Relaxed structures from a DFT study of Nb on Li's site in LiTaO3 (R3c)

They can include metastable forms and reference structures, such as a clean host or a free molecule. Learned potentials proposed many of the starting structures, and made any amorphous part.

A periodic cell (Li37NbO114Ta38, charge +2), relaxed in r2SCAN:
190
Lattice="7.706 10.3812 4.6005 12.8434 -1.483 -4.6005 -5.1374 11.8642 -4.6005" pbc="T T T"
Nb 7.708 10.382 -8.829
O 8.399 8.86 -7.579
O 6.043 10.544 -7.579
O 8.68 11.741 -7.579
Li 5.098 8.873 -6.852
Li 10.314 8.876 -6.852
Li 7.707 13.392 -6.852
Ta 10.301 5.922 -6.169
Ta 2.549 10.364 -6.168
Ta 7.708 10.381 -6.176
Ta 10.273 14.856 -6.168
O 6.684 9.043 -5.25
O 9.379 10.163 -5.252
O 7.061 11.939 -5.252
O 12.205 3 -5.216
O 9.278 4.603 -5.217
O 6.787 5.722 -5.228
O 11.933 5.718 -5.218
O 4.486 7.46 -5.234
O 9.633 7.452 -5.238
O 1.557 9.054 -5.217
O 11.85 9.053 -5.232
O -0.934 10.177 -5.216
O 4.209 10.18 -5.239
O 1.918 11.911 -5.218
O 12.204 11.914 -5.229
O 4.133 13.508 -5.228
O 9.283 13.513 -5.237
O 6.788 14.633 -5.234
O 11.927 14.631 -5.218
O 9.635 16.373 -5.218
O 11.853 17.967 -5.215
Li 10.288 2.995 -4.576
Li 2.57 7.414 -4.562
Li 7.704 7.419 -4.575
Li 12.846 7.414 -4.562
Li 0.022 11.838 -4.575
Li 5.145 11.864 -4.575
Li 10.274 11.858 -4.575
Li 7.707 16.313 -4.562
Li 12.814 16.308 -4.575
Ta 10.127 0.093 -3.912
Ta 12.861 4.448 -3.872
Ta 7.729 4.457 -3.891
Ta -0.007 8.884 -3.871
Ta 5.146 8.898 -3.891
Ta 10.272 8.903 -3.891
Ta 2.567 13.324 -3.891
Ta 7.704 13.34 -3.891
Ta -2.412 13.428 -3.914
Ta 12.826 13.361 -3.891
Ta 15.407 17.621 -3.914
Ta 10.268 17.81 -3.872
O 8.561 -0.153 -2.923
O 5.779 1.539 -2.934
O 10.919 1.526 -2.933
O 3.575 3.132 -2.93
O 8.709 3.123 -2.93
O 13.876 3.117 -2.934
O 11.204 4.233 -2.929
O 6.059 4.252 -2.93
O 3.214 5.98 -2.925
O 8.353 5.979 -2.926
O 13.49 5.977 -2.92
O 1.001 7.576 -2.919
O 6.144 7.58 -2.929
O 11.285 7.579 -2.93
O -1.668 8.672 -2.934
O 3.491 8.685 -2.931
O 8.628 8.69 -2.934
O 13.766 8.691 -2.924
O 0.634 10.428 -2.929
O 5.782 10.431 -2.935
O 10.916 10.429 -2.93
O 16.052 10.428 -2.931
O -1.567 12.029 -2.932
O 3.571 12.023 -2.924
O 8.713 12.025 -2.934
O 13.84 12.018 -2.929
O 0.921 13.143 -2.93
O 6.062 13.137 -2.93
O 11.197 13.143 -2.925
O 16.329 13.133 -2.933
O -1.844 14.909 -2.923
O 3.223 14.874 -2.93
O 8.346 14.882 -2.931
O 13.492 14.878 -2.931
O 16.404 16.39 -2.922
O 1.014 16.473 -2.932
O 6.142 16.474 -2.924
O 11.284 16.484 -2.928
O 3.496 17.585 -2.931
O 8.631 17.592 -2.919
O 13.771 17.59 -2.933
O 10.914 19.356 -2.935
Li 0.011 5.945 -2.269
Li 10.282 5.937 -2.284
Li 15.395 5.933 -2.269
Li 5.141 5.953 -2.269
Li 2.572 10.372 -2.284
Li 7.707 10.38 -2.28
Li 12.824 10.372 -2.269
Li 5.156 14.816 -2.269
Li 10.268 14.832 -2.284
Li 7.714 19.263 -2.268
Li 7.675 1.514 -2.241
Li 0.045 14.841 -2.24
Li 15.402 14.786 -2.241
Ta 0.042 3.016 -1.624
Ta 5.168 3.013 -1.618
Ta 10.278 2.963 -1.583
Ta 2.581 7.42 -1.582
Ta 7.709 7.421 -1.585
Ta 12.835 7.421 -1.582
Ta 17.919 7.424 -1.624
Ta -0.001 11.864 -1.583
Ta 5.144 11.859 -1.585
Ta 10.27 11.861 -1.585
Ta 15.359 11.865 -1.618
Ta 2.597 16.265 -1.618
Ta 7.707 16.301 -1.582
Ta 12.847 16.316 -1.583
Ta 5.163 20.703 -1.624
O 4.151 1.622 -0.662
O 17.073 11.68 -0.663
O 1.901 17.842 -0.662
O 1.836 0.01 -0.574
O 1.673 2.752 -0.642
O 6.785 2.758 -0.633
O 4.496 4.499 -0.621
O 9.624 4.497 -0.627
O 1.563 6.097 -0.63
O 6.701 6.101 -0.624
O 11.839 6.09 -0.624
O 4.221 7.212 -0.616
O 9.355 7.207 -0.624
O 14.491 7.201 -0.631
O 7.067 8.948 -0.625
O 12.197 8.947 -0.616
O 1.927 8.95 -0.626
O 17.332 8.971 -0.643
O 4.136 10.542 -0.623
O 9.271 10.543 -0.624
O 14.409 10.541 -0.62
O 19.625 10.482 -0.575
O 11.919 11.649 -0.625
O 1.654 11.665 -0.627
O 6.787 11.654 -0.625
O 4.505 13.395 -0.625
O 9.633 13.396 -0.624
O 14.772 13.394 -0.633
O 1.568 14.993 -0.632
O 6.707 14.986 -0.614
O 11.847 14.983 -0.626
O 4.22 16.105 -0.621
O 9.359 16.105 -0.625
O 7.071 17.847 -0.631
O 4.119 19.423 -0.642
O 1.662 20.653 -0.573
Li 2.573 4.488 0.024
Li 7.697 4.453 0.016
Li 5.146 8.903 0.004
Li 10.267 8.9 0.004
Li 15.378 8.879 0.024
Li 7.71 13.337 0.005
Li 12.847 13.334 0.015
Li 2.58 13.355 0.015
Li 5.172 17.774 0.023
Ta 5.145 5.937 0.726
Ta 10.271 5.906 0.695
Ta 2.551 10.399 0.695
Ta 7.707 10.381 0.718
Ta 12.837 10.384 0.726
Ta 5.14 14.821 0.726
Ta 10.301 14.838 0.695
O 3.497 5.74 1.684
O 5.794 7.469 1.699
O 10.919 7.46 1.68
O 3.571 9.061 1.681
O 8.709 9.058 1.678
O 13.832 9.056 1.684
O 6.061 10.176 1.679
O 11.187 10.182 1.7
O 8.353 11.911 1.677
O 6.141 13.495 1.7
O 8.632 14.624 1.68
O 5.792 16.349 1.683
Li 7.725 7.404 2.255
Li 5.123 11.854 2.267
Li 10.277 11.885 2.254

A periodic cell (Li15NbO48Ta16, charge +2), relaxed in r2SCAN with forces of up to 0.59 eV/Å left:
80
Lattice="5.1374 -8.8982 0 -5.1374 -8.8982 0 -5.1374 -2.9661 -9.201" pbc="T T T"
Li -5.161 -11.812 -9.154
Li -2.601 -7.451 -9.144
Li -7.655 -7.413 -9.146
Ta -7.732 -10.361 -8.455
Ta -2.576 -10.403 -8.457
Ta -5.12 -5.918 -8.455
Ta -5.142 -14.826 -8.416
O -4.193 -19.448 -7.456
O -4.148 -16.157 -7.473
O -6.787 -15.013 -7.47
O -1.646 -15.034 -7.528
O -4.477 -13.298 -7.48
O -6.702 -11.691 -7.527
O -4.223 -10.573 -7.501
O -7.057 -8.842 -7.508
O -1.934 -8.842 -7.526
O -4.137 -7.247 -7.499
O -4.48 -4.426 -7.464
O -1.61 -11.688 -7.447
Li -5.142 -8.886 -7.023
Li -2.546 -13.351 -6.882
Li -0.027 -8.916 -6.889
Li -2.576 -4.415 -6.879
Ta -2.583 -16.315 -6.182
Ta -5.13 -11.871 -6.187
Ta -0.001 -11.866 -6.223
Ta -2.562 -7.402 -6.18
O -3.533 -17.618 -5.166
O -3.22 -14.767 -5.219
O -6.146 -13.194 -5.216
O -1.021 -13.161 -5.206
O -3.521 -12.04 -5.169
O -5.834 -10.353 -5.199
O -0.61 -10.315 -5.213
O -3.516 -8.768 -5.19
O -6.052 -7.561 -5.203
O -0.91 -7.607 -5.209
O -3.222 -5.913 -5.171
O -3.5 -3.192 -5.206
Li -2.493 -10.411 -4.652
Li -0.005 -14.76 -4.635
Li 2.512 -10.413 -4.631
Li -0.002 -5.927 -4.533
Ta -5.137 -8.896 -4.052
Ta -2.583 -13.388 -3.913
Ta -0.036 -8.865 -3.909
Ta -2.532 -4.432 -3.914
O -1.551 -14.653 -2.9
O -4.202 -13.564 -2.907
O 0.916 -13.51 -2.904
O -1.894 -11.82 -2.917
O 0.979 -10.23 -2.905
O -1.647 -9.118 -2.9
O 0.62 -7.36 -2.91
O -1.558 -5.739 -2.903
O -1.941 -2.899 -2.904
O -1.652 -17.967 -2.796
O -4.162 -10.242 -2.789
O -4.468 -7.362 -2.797
Li 0.001 -11.85 -2.38
Li -2.466 -7.378 -2.269
Li 2.487 -7.345 -2.274
Li -0.032 -3.06 -2.293
Ta 0.035 -14.663 -1.597
Ta -2.452 -10.497 -1.599
Ta 2.415 -10.425 -1.594
Ta -0.001 -5.928 -1.56
Nb -5.136 -8.883 -1.526
O -3.277 -8.862 -0.661
O -0.956 -16.191 -0.644
O -0.694 -13.259 -0.572
O 1.557 -11.754 -0.574
O -3.533 -11.69 -0.568
O -0.871 -10.563 -0.575
O 1.916 -8.871 -0.58
O -1.044 -7.237 -0.622
O 1.651 -6.166 -0.613
O -3.518 -6.108 -0.572
O -0.615 -4.362 -0.624
O -0.91 -1.61 -0.645

A periodic cell (Li15NbO48Ta16, charge +4), relaxed in HSE06 with forces of up to 0.11 eV/Å left:
80
Lattice="5.1374 -8.8982 0 -5.1374 -8.8982 0 -5.1374 -2.9661 -9.201" pbc="T T T"
Li -7.638 -16.28 -9.179
Li -2.63 -16.274 -9.183
Li -5.132 -11.936 -9.186
Nb 0.005 -11.868 -9.097
Ta -7.559 -10.317 -8.478
Ta -2.694 -10.286 -8.476
Ta -5.155 -6.094 -8.482
Ta -5.138 -14.828 -8.446
O -4.229 -19.59 -7.63
O -1.466 -11.665 -7.625
O -4.573 -4.333 -7.631
O -4.113 -16.136 -7.509
O -6.781 -15.058 -7.512
O -1.634 -15.048 -7.508
O -4.511 -13.283 -7.517
O -6.698 -11.687 -7.505
O -4.216 -10.574 -7.479
O -7.048 -8.853 -7.48
O -1.933 -8.849 -7.515
O -4.14 -7.265 -7.481
Li -5.133 -17.782 -6.942
Li -7.697 -13.351 -6.944
Li -2.577 -13.354 -6.942
Li -5.134 -8.899 -6.728
Ta -2.587 -16.316 -6.149
Ta -5.123 -11.884 -6.148
Ta -2.56 -7.397 -6.149
Ta 0 -11.866 -6.046
O -3.599 -17.634 -5.217
O -3.212 -14.789 -5.188
O -6.129 -13.183 -5.183
O -0.987 -13.205 -5.205
O -3.478 -12.097 -5.211
O -5.742 -10.34 -5.214
O -0.662 -10.336 -5.208
O -3.577 -8.702 -5.21
O -6.084 -7.642 -5.207
O -0.928 -7.616 -5.184
O -3.191 -5.859 -5.217
O -3.481 -3.153 -5.206
Li -5.137 -14.829 -4.638
Li -2.626 -10.369 -4.631
Li -7.661 -10.338 -4.635
Li -5.115 -5.989 -4.629
Ta -2.587 -13.414 -3.891
Ta -5.138 -8.898 -3.871
Ta -0.045 -8.853 -3.893
Ta -2.507 -4.432 -3.89
O -1.637 -18.023 -2.91
O -1.565 -14.66 -2.874
O -4.208 -13.562 -2.898
O 0.949 -13.532 -2.905
O -1.915 -11.849 -2.909
O -4.117 -10.199 -2.905
O 0.972 -10.209 -2.904
O -1.635 -9.109 -2.876
O -4.515 -7.362 -2.909
O 0.633 -7.368 -2.899
O -1.56 -5.758 -2.896
O -1.929 -2.919 -2.88
Li -5.129 -11.844 -2.353
Li -2.589 -7.417 -2.355
Li -2.552 -16.332 -2.345
Li 0.002 -11.865 -2.242
Ta 0.093 -14.726 -1.659
Ta -2.519 -10.517 -1.667
Ta 2.433 -10.357 -1.664
Ta 0.003 -5.936 -1.638
O -0.896 -16.262 -0.586
O -0.607 -13.312 -0.607
O -3.598 -11.677 -0.603
O 1.565 -11.664 -0.604
O -0.952 -10.607 -0.603
O -3.358 -8.879 -0.592
O 1.971 -8.832 -0.611
O -0.999 -7.265 -0.619
O -3.493 -6.172 -0.604
O 1.654 -6.134 -0.618
O -0.65 -4.397 -0.624
O -0.876 -1.551 -0.588

A periodic cell (Li15NbO48Ta16, charge +3, net moment 1 μB), relaxed in HSE06 with forces of up to 0.17 eV/Å left:
80
Lattice="5.1374 -8.8982 0 -5.1374 -8.8982 0 -5.1374 -2.9661 -9.201" pbc="T T T"
Li -7.65 -16.29 -9.175
Li -2.617 -16.3 -9.18
Nb 0.031 -11.787 -9.07
Ta -5.129 -14.827 -8.456
Ta -7.573 -10.34 -8.492
Ta -2.698 -10.303 -8.468
Ta -5.166 -6.061 -8.514
O -4.194 -19.532 -7.582
O -1.528 -11.667 -7.591
O -4.566 -4.313 -7.65
O -4.108 -16.136 -7.517
O -6.768 -15.052 -7.513
O -1.628 -15.041 -7.512
O -4.506 -13.282 -7.522
O -6.699 -11.695 -7.503
O -4.24 -10.566 -7.484
O -7.038 -8.845 -7.511
O -1.943 -8.846 -7.519
O -4.135 -7.23 -7.493
Li -5.129 -17.771 -6.922
Li -7.708 -13.356 -6.944
Li -2.575 -13.349 -6.939
Li -5.137 -8.88 -6.755
Ta -2.572 -16.321 -6.164
Ta -5.13 -11.88 -6.153
Ta -2.553 -7.405 -6.159
Ta -0.007 -11.863 -6.072
O -3.584 -17.633 -5.228
O -3.193 -14.787 -5.201
O -6.129 -13.191 -5.193
O -0.982 -13.204 -5.212
O -3.483 -12.094 -5.217
O -5.75 -10.346 -5.208
O -0.653 -10.339 -5.204
O -3.574 -8.705 -5.216
O -6.072 -7.646 -5.215
O -0.921 -7.627 -5.199
O -3.194 -5.864 -5.224
O -3.491 -3.166 -5.216
Li -5.12 -14.844 -4.649
Li -7.676 -10.351 -4.614
Li -2.608 -10.37 -4.604
Li -5.117 -5.986 -4.646
Ta -2.582 -13.393 -3.889
Ta -5.131 -8.904 -3.868
Ta -0.014 -8.875 -3.884
Ta -2.509 -4.445 -3.899
O -1.625 -18.017 -2.909
O -1.566 -14.661 -2.879
O -4.207 -13.553 -2.909
O 0.945 -13.53 -2.912
O -1.909 -11.84 -2.932
O -4.102 -10.206 -2.922
O 1.011 -10.195 -2.907
O -1.615 -9.115 -2.895
O -4.515 -7.366 -2.905
O 0.644 -7.358 -2.913
O -1.568 -5.766 -2.897
O -1.932 -2.927 -2.908
Li -2.557 -16.336 -2.342
Li -5.13 -11.835 -2.344
Li 0.018 -11.835 -2.262
Li -2.585 -7.449 -2.332
Ta 0.081 -14.722 -1.663
Ta -2.521 -10.49 -1.638
Ta 2.511 -10.377 -1.621
Ta 0.009 -5.938 -1.64
O -0.93 -16.21 -0.573
O -0.609 -13.311 -0.608
O -3.571 -11.697 -0.61
O 1.577 -11.679 -0.609
O -0.92 -10.618 -0.621
O -3.228 -8.888 -0.628
O 1.976 -8.835 -0.613
O -0.971 -7.256 -0.616
O -3.498 -6.181 -0.615
O 1.649 -6.131 -0.618
O -0.648 -4.402 -0.631
O -0.879 -1.622 -0.631
Li 0.013 -8.966 -0.007

A periodic cell (Li15NbO48Ta16, charge +2), relaxed in HSE06 with forces of up to 0.28 eV/Å left:
80
Lattice="5.1374 -8.8982 0 -5.1374 -8.8982 0 -5.1374 -2.9661 -9.201" pbc="T T T"
Li -2.608 -16.353 -9.167
Li -7.666 -16.297 -9.177
Nb -4.978 -20.588 -8.96
Ta -5.136 -14.821 -8.475
Ta -7.71 -10.436 -8.534
Ta -2.686 -10.329 -8.473
Ta -5.172 -6.021 -8.538
O -1.532 -11.659 -7.552
O -4.524 -4.278 -7.644
O -4.133 -16.126 -7.523
O -6.769 -15.049 -7.521
O -1.621 -15.02 -7.524
O -4.517 -13.277 -7.543
O -6.746 -11.732 -7.516
O -4.246 -10.574 -7.498
O -7.1 -8.831 -7.539
O -1.955 -8.846 -7.523
O -4.141 -7.196 -7.505
O -4.241 -19.442 -7.399
Li -2.583 -13.36 -6.922
Li -0.022 -8.829 -6.861
Li -2.577 -4.471 -6.9
Li -5.187 -8.885 -6.841
Ta -2.558 -16.382 -6.223
Ta -5.164 -11.876 -6.182
Ta -2.563 -7.409 -6.169
Ta -0.036 -11.836 -6.031
O -3.598 -17.626 -5.218
O -3.197 -14.803 -5.23
O -6.149 -13.195 -5.203
O -0.998 -13.224 -5.219
O -3.517 -12.108 -5.236
O -5.776 -10.35 -5.228
O -3.579 -8.713 -5.232
O -6.07 -7.657 -5.238
O -0.93 -7.633 -5.208
O -3.199 -5.869 -5.223
O -3.514 -3.171 -5.184
O -0.696 -10.345 -5.134
Li -5.137 -5.986 -4.674
Li -2.557 -19.255 -4.598
Li -5.117 -14.856 -4.646
Li -2.632 -10.384 -4.6
Ta -2.619 -13.431 -3.926
Ta -5.136 -8.908 -3.888
Ta -0.002 -8.879 -3.864
Ta -2.516 -4.452 -3.889
O -1.909 -11.862 -2.971
O -4.105 -10.229 -2.965
O -1.628 -18.018 -2.926
O -1.586 -14.686 -2.891
O -4.218 -13.563 -2.922
O 0.933 -13.535 -2.913
O 1.031 -10.18 -2.893
O -1.615 -9.118 -2.907
O -4.523 -7.373 -2.926
O 0.634 -7.351 -2.903
O -1.581 -5.77 -2.89
O -1.928 -2.93 -2.903
Li -2.572 -16.346 -2.333
Li -5.122 -11.853 -2.348
Li 0.029 -11.822 -2.284
Li -2.596 -7.475 -2.328
Ta 0.043 -14.73 -1.68
Ta -2.515 -10.521 -1.682
Ta 2.564 -10.375 -1.592
Ta -0.01 -5.958 -1.601
O -0.91 -10.633 -0.658
O -3.173 -8.891 -0.745
O -0.92 -16.214 -0.557
O -0.622 -13.314 -0.619
O -3.561 -11.709 -0.629
O 1.603 -11.679 -0.605
O 1.968 -8.833 -0.615
O -0.963 -7.22 -0.587
O -3.531 -6.191 -0.637
O 1.655 -6.133 -0.614
O -0.646 -4.371 -0.641
O -0.842 -1.578 -0.633
Li -0.02 -8.949 -0.022

A periodic cell (Li15NbO48Ta16, charge +1, net moment 1 μB), relaxed in HSE06 with forces of up to 0.35 eV/Å left:
80
Lattice="5.1374 -8.8982 0 -5.1374 -8.8982 0 -5.1374 -2.9661 -9.201" pbc="T T T"
Li -7.685 -16.301 -9.187
Li -2.593 -16.339 -9.185
Nb 0.152 -11.803 -8.838
Ta -5.14 -14.825 -8.483
Ta -7.691 -10.4 -8.507
Ta -2.671 -10.327 -8.5
Ta -5.159 -6.024 -8.531
O -1.6 -11.708 -7.567
O -4.123 -16.12 -7.526
O -6.774 -15.06 -7.528
O -1.624 -15.023 -7.529
O -4.523 -13.285 -7.539
O -6.736 -11.716 -7.515
O -4.243 -10.58 -7.516
O -1.944 -8.864 -7.521
O -7.051 -8.813 -7.537
O -4.132 -7.261 -7.528
O -4.475 -4.437 -7.522
O -4.172 -19.341 -7.375
Li -5.158 -17.706 -6.86
Li -2.59 -13.365 -6.894
Li -2.542 -4.487 -6.855
Li -5.163 -8.896 -6.848
Ta -2.549 -16.356 -6.212
Ta -5.159 -11.876 -6.176
Ta 0.007 -11.817 -6.155
Ta -2.575 -7.419 -6.179
O -3.579 -17.608 -5.214
O -3.193 -14.785 -5.241
O -6.151 -13.19 -5.215
O -1.011 -13.171 -5.21
O -3.521 -12.087 -5.23
O -5.775 -10.338 -5.23
O -0.684 -10.321 -5.177
O -3.578 -8.723 -5.225
O -6.062 -7.632 -5.224
O -0.931 -7.626 -5.225
O -3.198 -5.883 -5.23
O -3.494 -3.175 -5.187
Li -5.133 -5.937 -4.656
Li -2.562 -19.261 -4.599
Li -5.122 -14.842 -4.639
Li -2.607 -10.391 -4.612
Ta -2.572 -13.403 -3.935
Ta -5.14 -8.899 -3.882
Ta -0.02 -8.901 -3.897
Ta -2.561 -4.44 -3.888
O -1.64 -18.021 -2.934
O -1.581 -14.676 -2.9
O -4.204 -13.562 -2.933
O 0.931 -13.568 -2.912
O -1.925 -11.835 -2.948
O -4.12 -10.218 -2.945
O 1.015 -10.197 -2.918
O -1.63 -9.105 -2.91
O -4.515 -7.375 -2.923
O 0.628 -7.364 -2.925
O -1.573 -5.765 -2.908
O -1.93 -2.932 -2.904
Li -2.583 -16.34 -2.342
Li -5.129 -11.865 -2.345
Li 0.017 -11.859 -2.307
Li -2.59 -7.443 -2.307
Ta -2.529 -10.477 -1.663
Ta 0.01 -14.795 -1.622
Ta 2.543 -10.377 -1.601
Ta -0.007 -5.952 -1.636
O -3.181 -8.857 -0.706
O -0.942 -16.197 -0.58
O -0.63 -13.308 -0.624
O -3.571 -11.696 -0.629
O 1.573 -11.685 -0.621
O -0.926 -10.611 -0.64
O 1.942 -8.837 -0.639
O -0.97 -7.22 -0.6
O -3.521 -6.173 -0.625
O 1.656 -6.141 -0.635
O -0.637 -4.398 -0.644
O -0.9 -1.635 -0.624
Li -0.018 -8.928 -0.015

A periodic cell (Li15NbO48Ta16, net moment 2 μB), relaxed in HSE06 with forces of up to 0.24 eV/Å left:
80
Lattice="5.1374 -8.8982 0 -5.1374 -8.8982 0 -5.1374 -2.9661 -9.201" pbc="T T T"
Li -5.151 -11.866 -9.192
Li -7.693 -7.423 -9.187
Li -2.579 -7.426 -9.191
Nb 0.015 -11.88 -8.81
Ta -5.141 -14.836 -8.494
Ta -7.715 -10.39 -8.509
Ta -2.59 -10.386 -8.503
Ta -5.137 -5.934 -8.506
O -4.12 -16.126 -7.531
O -6.767 -15.073 -7.533
O -1.618 -15.014 -7.521
O -4.53 -13.3 -7.539
O -6.74 -11.692 -7.516
O -4.241 -10.601 -7.538
O -1.921 -8.893 -7.521
O -7.067 -8.829 -7.538
O -4.115 -7.273 -7.531
O -4.214 -19.368 -7.423
O -1.673 -11.755 -7.433
O -4.376 -4.483 -7.417
Li -5.146 -8.901 -6.927
Li -2.623 -13.396 -6.837
Li -0.017 -8.829 -6.844
Li -2.496 -4.485 -6.829
Ta -2.549 -16.341 -6.208
Ta -5.14 -11.851 -6.199
Ta -2.6 -7.434 -6.206
Ta 0.001 -11.874 -6.141
O -3.572 -17.605 -5.22
O -3.205 -14.788 -5.242
O -6.146 -13.185 -5.238
O -1.012 -13.213 -5.175
O -3.524 -12.092 -5.22
O -5.776 -10.337 -5.231
O -0.657 -10.329 -5.167
O -3.576 -8.742 -5.225
O -6.063 -7.63 -5.225
O -0.932 -7.635 -5.236
O -3.18 -5.907 -5.221
O -3.47 -3.169 -5.169
Li -2.573 -19.263 -4.608
Li -2.581 -10.402 -4.614
Li -5.119 -5.945 -4.616
Li -0.001 -5.942 -4.607
Ta -2.571 -13.394 -3.913
Ta -5.141 -8.906 -3.888
Ta -0.036 -8.89 -3.914
Ta -2.552 -4.438 -3.907
O -1.644 -18.019 -2.94
O -1.584 -14.677 -2.901
O -4.205 -13.572 -2.919
O 0.931 -13.575 -2.933
O -1.94 -11.831 -2.935
O -4.133 -10.217 -2.933
O 1.004 -10.208 -2.929
O -1.643 -9.103 -2.908
O -4.508 -7.376 -2.935
O 0.626 -7.379 -2.919
O -1.563 -5.757 -2.915
O -1.921 -2.936 -2.906
Li -0.002 -11.871 -2.333
Li -2.574 -7.421 -2.298
Li 2.549 -7.428 -2.306
Li -0.001 -2.975 -2.297
Ta 0.02 -14.801 -1.625
Ta -2.546 -10.441 -1.639
Ta 2.514 -10.39 -1.633
Ta -0.006 -5.94 -1.596
O -3.198 -8.87 -0.658
O -0.933 -1.692 -0.658
O -0.989 -16.155 -0.642
O -0.633 -13.309 -0.636
O -3.571 -11.702 -0.635
O 1.563 -11.7 -0.634
O -0.932 -10.604 -0.635
O 1.938 -8.86 -0.637
O -1.006 -7.237 -0.609
O 1.631 -6.159 -0.613
O -3.502 -6.147 -0.634
O -0.618 -4.418 -0.608

A periodic cell (Li15NbO48Ta16, charge -1, net moment 1 μB), relaxed in HSE06 with forces of up to 0.17 eV/Å left:
80
Lattice="5.1374 -8.8982 0 -5.1374 -8.8982 0 -5.1374 -2.9661 -9.201" pbc="T T T"
Li -5.178 -11.861 -9.196
Li -2.59 -7.452 -9.17
Li -7.659 -7.427 -9.172
Nb 0.11 -11.924 -8.793
Ta -5.142 -14.827 -8.496
Ta -7.797 -10.471 -8.511
Ta -2.583 -10.399 -8.492
Ta -5.107 -5.802 -8.543
O -4.118 -16.107 -7.533
O -6.748 -15.066 -7.513
O -1.595 -14.999 -7.532
O -4.524 -13.291 -7.54
O -1.638 -11.778 -7.467
O -6.737 -11.711 -7.506
O -4.227 -10.596 -7.527
O -1.928 -8.9 -7.515
O -7.105 -8.84 -7.506
O -4.085 -7.237 -7.511
O -4.29 -19.328 -7.38
O -4.304 -4.456 -7.328
Li -5.163 -8.874 -6.989
Li -2.6 -13.399 -6.835
Li -0.026 -8.798 -6.828
Li -2.461 -4.487 -6.786
Ta -2.517 -16.351 -6.25
Ta -5.143 -11.852 -6.194
Ta -2.639 -7.427 -6.218
Ta 0.03 -11.862 -6.113
O -3.196 -14.775 -5.251
O -3.571 -17.576 -5.212
O -6.146 -13.183 -5.225
O -1.007 -13.199 -5.171
O -3.525 -12.086 -5.221
O -5.783 -10.339 -5.229
O -0.665 -10.335 -5.153
O -3.573 -8.75 -5.211
O -6.046 -7.623 -5.222
O -0.933 -7.633 -5.238
O -3.174 -5.905 -5.191
O -3.465 -3.144 -5.129
Li -2.581 -19.236 -4.605
Li -2.565 -10.407 -4.594
Li -5.123 -5.931 -4.613
Li 0.011 -5.948 -4.59
Ta -2.584 -13.417 -3.918
Ta -5.144 -8.903 -3.894
Ta -0.039 -8.864 -3.925
Ta -2.552 -4.448 -3.878
O -1.656 -18.003 -2.955
O -1.935 -11.842 -2.953
O -1.579 -14.686 -2.897
O -4.208 -13.585 -2.927
O 0.929 -13.58 -2.915
O -4.153 -10.237 -2.935
O 1.005 -10.204 -2.941
O -1.644 -9.132 -2.928
O -4.504 -7.388 -2.921
O 0.613 -7.376 -2.907
O -1.567 -5.761 -2.896
O -1.922 -2.937 -2.901
Li -0.008 -11.865 -2.341
Li -2.553 -7.448 -2.279
Li 2.526 -7.418 -2.306
Li -0.018 -3.007 -2.287
Ta -2.569 -10.47 -1.653
Ta 0.017 -14.82 -1.603
Ta 2.503 -10.373 -1.64
Ta -0.024 -5.937 -1.547
O -3.542 -11.797 -0.662
O -3.155 -8.874 -0.73
O -0.939 -1.672 -0.714
O -0.971 -16.186 -0.615
O -0.635 -13.326 -0.62
O 1.561 -11.692 -0.64
O -0.946 -10.616 -0.637
O 1.917 -8.853 -0.634
O -1.005 -7.235 -0.591
O 1.65 -6.172 -0.606
O -3.501 -6.147 -0.629
O -0.612 -4.409 -0.61

A periodic cell (Li15NbO48Ta16, charge -2), relaxed in HSE06 with forces of up to 0.23 eV/Å left:
80
Lattice="5.1374 -8.8982 0 -5.1374 -8.8982 0 -5.1374 -2.9661 -9.201" pbc="T T T"
Li -5.184 -11.801 -9.161
Li -2.6 -7.478 -9.177
Li -7.647 -7.413 -9.173
Nb -0.023 -11.868 -8.77
Ta -5.143 -14.829 -8.502
Ta -7.866 -10.466 -8.524
Ta -2.437 -10.482 -8.52
Ta -5.14 -5.773 -8.519
O -4.126 -16.103 -7.522
O -6.761 -15.084 -7.529
O -1.61 -15.004 -7.516
O -4.555 -13.307 -7.522
O -6.769 -11.68 -7.516
O -4.231 -10.637 -7.511
O -1.929 -8.916 -7.515
O -7.123 -8.833 -7.504
O -4.106 -7.224 -7.498
O -4.325 -19.294 -7.354
O -4.282 -4.41 -7.359
O -1.707 -11.902 -7.348
Li -5.142 -8.899 -7.123
Li -2.665 -13.456 -6.8
Li -7.594 -13.368 -6.793
Li -0.056 -8.78 -6.799
Ta -2.525 -16.371 -6.235
Ta -5.126 -11.793 -6.23
Ta -2.645 -7.435 -6.236
Ta -0.015 -11.866 -6.124
O -3.579 -17.585 -5.197
O -3.205 -14.774 -5.246
O -6.164 -13.174 -5.247
O -3.549 -12.086 -5.193
O -5.808 -10.324 -5.209
O -3.581 -8.753 -5.21
O -6.059 -7.609 -5.204
O -0.936 -7.641 -5.241
O -3.174 -5.913 -5.203
O -0.992 -13.212 -5.133
O -0.685 -10.336 -5.137
O -3.489 -3.147 -5.141
Li -2.582 -10.41 -4.599
Li 2.531 -10.374 -4.582
Li -5.109 -5.918 -4.608
Li -0.014 -5.937 -4.569
Ta -2.6 -13.414 -3.911
Ta -5.145 -8.898 -3.902
Ta -0.05 -8.854 -3.909
Ta -2.516 -4.43 -3.911
O -1.655 -17.977 -2.928
O -1.575 -14.666 -2.907
O -4.214 -13.576 -2.906
O 0.933 -13.562 -2.947
O -1.951 -11.829 -2.945
O -4.162 -10.229 -2.936
O 0.995 -10.201 -2.946
O -1.654 -9.108 -2.907
O -4.482 -7.374 -2.939
O 0.607 -7.361 -2.915
O -1.555 -5.741 -2.907
O -1.941 -2.908 -2.918
Li 0.001 -11.867 -2.371
Li -2.519 -7.408 -2.279
Li 2.529 -7.355 -2.266
Li -0.041 -3.006 -2.271
Ta 0.055 -14.793 -1.639
Ta -2.57 -10.457 -1.64
Ta 2.5 -10.333 -1.629
Ta -0.006 -5.938 -1.513
O -0.991 -16.128 -0.718
O -3.227 -8.883 -0.718
O -0.956 -1.698 -0.719
O -0.625 -13.308 -0.64
O -3.565 -11.748 -0.636
O 1.561 -11.671 -0.629
O -0.956 -10.594 -0.626
O 1.842 -8.83 -0.645
O -1.043 -7.234 -0.606
O 1.639 -6.169 -0.606
O -3.466 -6.101 -0.637
O -0.614 -4.4 -0.591
